Task: estimate the PET-OMat-S (machine-learned potential) result for monoclinic ordered NbAs0.25P0.75 (#5).
Answer: atomic volume 16.6 A^3/atom

Task: estimate the DFT (PBEsol) result for orthorhombic MnFe7B4 (#35) ((001) in-plane biaxial strain of +2.4%) (remark: doubtful).
Answer: largest Mn–ligand distance in the first coordination shell 2.694 Å

Task: estimate the GW (G₀W₀@LDA) result for cubic PbS (#225) (at the lattice parameters of PbSe).
Answer: calculated energy gap 1.16 eV
As measured, unstrained PbS (Fm-3m) has a band gap of 0.41 eV (powder, diffuse reflectance).

Task: estimate the DFT (PBEsol) result for trigonal Ba2TiSbS6 (#164) (remark: without LO-TO splitting).
Answer: highest Γ-point phonon frequency 353 cm^-1

Q: What does LAK give for LaCu2Ge2 (I4/mmm)?
A: The calculated energy gap is 0.00 eV.

Q: What does HSE06@PBE give for rock-salt MgSe?
A: The calculated energy gap is 2.67 eV.
In the lab, MgSe (zincblende, F-43m) shows a band gap of 4.0 eV.

Task: estimate the DFT (PBEsol) result for tetragonal MnCoAl2 (#123).
Answer: atomic volume 11.8 A^3/atom

Task: estimate the DFT-LDA result for tetragonal Cd2ZnS3 (#119) (+3% strain along [100], no Poisson relaxation).
Answer: orientationally averaged effective hole mass (harmonic average) 0.312 m_e, energy relative to the unstrained structure 7.197 meV/atom and uniaxial normal stress (compression negative) 3.444 GPa

Q: What does DFT-LDA give for 1T-TiSe2 (P-3m1) (+1% biaxial strain in the (0001) plane)?
A: The avg. Fermi velocity v_F is 4.211 10⁵ m/s, the energy relative to the unstrained structure is 1.230 meV/atom and the average in-plane normal stress (+ tensile, − compressive) is 1.417 GPa.

Q: What does DFT (r2SCAN) give for hexagonal ZrSiC2 (#186)?
A: The orientationally averaged effective hole mass (harmonic average) is 0.291 m_e, the VRH shear modulus G is 50.49 GPa, the polycrystalline Young's modulus (Hill) is 137.5 GPa, the single-crystal elastic constant C11 is 276.8 GPa and the single-crystal elastic constant C12 is 92.09 GPa.

Task: estimate the DFT (PBE) result for cubic MgZnIn4O8 (#216).
Answer: ρ 6.060 g/cm³, mean nearest-neighbour distance 2.097 Å, a-axis length 9.053 Å and mean distance between the indium site and the 6 closest atoms 2.211 Å

Task: estimate the WC result for PtNiSi2 (Pmn21).
Answer: calculated energy gap 0.00 eV

Task: estimate the DFT-LDA result for rock-salt SiC.
Answer: density of states within about 0.2 eV of the Fermi energy 0.177 states/eV per atom and avg. Fermi velocity v_F 5.416 10⁵ m/s

Task: estimate the PET-OMAD-S (machine-learned potential) result for monoclinic ordered Hf0.5Ti0.5C (#12).
Answer: atomic volume 11.1 A^3/atom

Task: estimate the DFT (PBE) result for hexagonal GdAuIn (#189) ([11-20]–[0001] shear strain: +1.5%).
Answer: largest single-site spin moment (m_max) 6.788 μB, energy relative to the unstrained structure 0.850 meV/atom and shear stress τ 0.757 GPa

Q: What does DFT (PBE) give for orthorhombic CrGeTe2 (#58) ((001) in-plane biaxial strain of -0.8%)?
A: The largest Ge–ligand distance in the first coordination shell is 2.978 Å and the out-of-plane strain ε_⊥ for the (001) orientation is 0.801 %.

Task: estimate the DFT (PBEsol) result for orthorhombic HfNbW2Si4 (#25).
Answer: density of states within about 0.2 eV of the Fermi energy 0.430 states/eV per atom

Q: What does DFT-LDA give for TiTaAl6 (Cmmm) (+3% biaxial strain in the (001) plane)?
A: The largest Ta–ligand distance in the first coordination shell is 2.908 Å and the out-of-plane strain ε_⊥ for the (001) orientation is -0.660 %.

Q: What does DFT (PBEsol) give for β-quartz SiO2 ((10-10) in-plane biaxial strain of -1.5%) (remark: doubtful)?
A: The orientationally averaged effective hole mass (harmonic average) is 2.473 m_e.

Q: What does DFT-LDA give for γ′-Fe4C (#221) (AFM, alternating (111) planes)?
A: The density of states within about 0.4 eV of the Fermi energy is 1.590 states/eV per atom and the largest single-site spin moment (m_max) is 2.974 μB.

Task: estimate the PET-OMAD-S (machine-learned potential) result for trigonal Cu3Se2Te (#156) ((0001) in-plane biaxial strain of +2%).
Answer: atomic volume 20.9 A^3/atom

Task: estimate the DFT (PBEsol) result for Sn4GeSiO8 (P3m1) (remark: doubtful).
Answer: orientationally averaged effective hole mass (harmonic average) 0.867 m_e

Task: estimate the DFT-LDA result for Mg3CdO4 (Cm) (at 2 GPa).
Answer: orientationally averaged effective hole mass (harmonic average) 2.133 m_e

Q: What does PET-OMAD-S (machine-learned potential) give for rhombohedral ScZnInO4 (#160) ([0001]–[1-100] shear strain: +1.5%)?
A: The energy relative to the unstrained structure is 0.458 meV/atom and the shear stress τ is 0.771 GPa.

Task: estimate the SCAN result for monoclinic TaVS5 (#6) (remark: doubtful: it includes the strain energy of another functional's geometry).
Answer: ΔE_f -0.60 eV per atom

Q: What does DFT (PBEsol) give for calcite-type MgCO3?
A: The ρ is 3.016 g/cm³, the mean nearest-neighbour distance is 1.454 Å, the a-axis length is 4.648 Å, the c lattice constant is 14.88 Å and the mean distance between the magnesium site and the 6 closest atoms is 2.098 Å.
Experimentally, it has a density of 3.01 g/cm³ (magnesite, from X-ray cell) and a = 4.633, c = 15.016 Å (magnesite).

Task: estimate the DFT (r2SCAN) result for Ba3Si4 (P42/mnm) (+1.5% biaxial strain in the (110) plane).
Answer: atomic volume 31.9 A^3/atom

Q: What does GFN1-xTB (tight binding) give for rhombohedral ordered Si0.5Ge0.4Sn0.1 (#160) ((0001) in-plane biaxial strain of +0.8%)?
A: The density of states within about 0.2 eV of the Fermi energy is 0.066 states/eV per atom, the energy relative to the unstrained structure is 1.249 meV/atom and the average in-plane normal stress (+ tensile, − compressive) is 1.091 GPa.

Task: estimate the DFT (PBE) result for B2 RhAl (Pm-3m) (remark: doubtful).
Answer: density of states within about 0.2 eV of the Fermi energy 0.257 states/eV per atom

Task: estimate the DFT (PBE) result for a sheet of TaVMo2Se8.
Answer: magnetization M 0.05 μB per atom

Task: estimate the DFT (r2SCAN) result for rhombohedral In3GaSbP3 (#160).
Answer: lowest ω_opt(Γ) (< 0 if imaginary) 59.28 cm^-1

Q: What does PET-OMat-S (machine-learned potential) give for rhombohedral KInPI (#160) (remark: without LO-TO splitting)?
A: The highest Γ-point phonon frequency is 256 cm^-1.